Computed values

PET-MAD-S 1.6 (machine-learned potential) run on WTeO6 [Cmmm], -1.6% biaxial strain in the (100) plane finished: average volume per atom = 14 A^3/atom
r²SCAN run on AuTa4 [Fmmm], +0.8% biaxial strain in the (001) plane finished: average volume per atom = 18 A^3/atom
rVV10 run on C2H6N10O2 [P-1], +2% biaxial strain in the (001) plane finished: average volume per atom = 9 A^3/atom; vs expt.: unstrained C2H6N10O2 (P-1): volume = 8.77 Å³/atom (298 K, diffraction)
PBEsol run on SnPtU [P-62m] finished: average volume per atom = 21 A^3/atom; vs expt.: SnPtU (F-43m): volume = 24.14 Å³/atom (diffraction)
AM05 run on Pb2BO3Br [P321] finished: average volume per atom = 21 A^3/atom
r²SCAN run on Ti2MoNbO8 [C222] finished: average volume per atom = 12 A^3/atom
r2SCANh+SOC run on HgTl4P4Te [R3m] finished: average volume per atom = 28 A^3/atom
PBEsol run on Sn3Rh2RuU3 [P-6], +1.5% biaxial strain in the (0001) plane finished: average volume per atom = 20 A^3/atom
r²SCAN run on NbMnO3 [R-3c], no spin finished: average volume per atom = 11 A^3/atom
r²SCAN run on InCu2TlCl6 [R-3], -0.75% uniaxial strain along [11-20] finished: average volume per atom = 28 A^3/atom
PBEsol run on YScAl2N4 [I-4m2] finished: average volume per atom = 11 A^3/atom
PET-MAD-S 1.6 (machine-learned potential) run on Tl-2212 (Tl2Cu2CaBa2O8), at 4 GPa finished: average volume per atom = 14 A^3/atom; vs expt.: Tl2Cu2CaBa2O8 (I4/mmm) at ambient pressure: volume = 14.52 Å³/atom (diffraction)
BEEF-vdW run on TaYN2O [P4mm] finished: average volume per atom = 15 A^3/atom
BEEF-vdW run on Zn2CuMgO4 [I-42m], at 6 GPa finished: average volume per atom = 12 A^3/atom
HSE06 run on Ga2ScAl3N4P2 [Cm], -1% biaxial strain in the (001) plane finished: average volume per atom = 14 A^3/atom
r²SCAN run on chalcostibite CuSbS2 [Pnma], -2.4% uniaxial strain along [010] finished: average volume per atom = 21 A^3/atom; vs expt.: unstrained CuSbS2 (Pnma): volume = 20.69 Å³/atom (diffraction)
MACE-MPA-0 (machine-learned potential) run on NiRh5Ir4 [P4/mmm], -0.5% uniaxial strain along [001] finished: average volume per atom = 14 A^3/atom
PBEsol run on SnAu [Immm] finished: average volume per atom = 22 A^3/atom; vs expt.: SnAu (P63/mmc): volume = 22.35 Å³/atom (diffraction)
LDA run on ordered Rb0.5K0.5Br0.5I0.5 [P4/mmm], +0.8% biaxial strain in the (110) plane finished: average volume per atom = 40 A^3/atom
r²SCAN run on Al2La4O [I4/mmm] finished: average volume per atom = 29 A^3/atom
LDA run on CO2 [C222_1] finished: average volume per atom = 8 A^3/atom; vs expt.: CO2 (Pa-3): volume = 14.82 Å³/atom (150 K, diffraction)
GFN1-xTB (tight binding) run on InAl7As7P [Cm], +3% biaxial strain in the (100) plane finished: average volume per atom = 23 A^3/atom
PBEsol run on GaBN2 [P-4m2] finished: average volume per atom = 8 A^3/atom
PET-OMat-S (machine-learned potential) run on ordered Mg0.5Zn0.5In2Se4 [R3m] finished: average volume per atom = 27 A^3/atom
PBEsol run on PtAg3 [Pm-3m] finished: average volume per atom = 16 A^3/atom
r2SCAN+rVV10 run on ordered ScRh2Sn0.5Ge0.5 [P4/nmm] finished: average volume per atom = 15 A^3/atom
PET-MAD-S 1.6+D3(BJ) (machine-learned potential) run on ordered CaHf0.5Ti0.5O3 [I4/m] finished: average volume per atom = 12 A^3/atom
SevenNet-0+D3(BJ) (machine-learned potential) run on cinnabar CdTe [P3121] finished: average volume per atom = 31 A^3/atom; vs expt.: CdTe (F-43m): volume = 34.01 Å³/atom (diffraction)
PET-OMat-S (machine-learned potential) run on MoZr2Mg [P4/mmm] finished: average volume per atom = 21 A^3/atom
rVV10 run on NbSn2Se2Te4 [P3m1] finished: average volume per atom = 29 A^3/atom
OFR2 run on Al3BAs3Sb [Amm2] finished: average volume per atom = 22 A^3/atom
r²SCAN run on Hf6NO [R-3], at 1.5 GPa finished: average volume per atom = 17 A^3/atom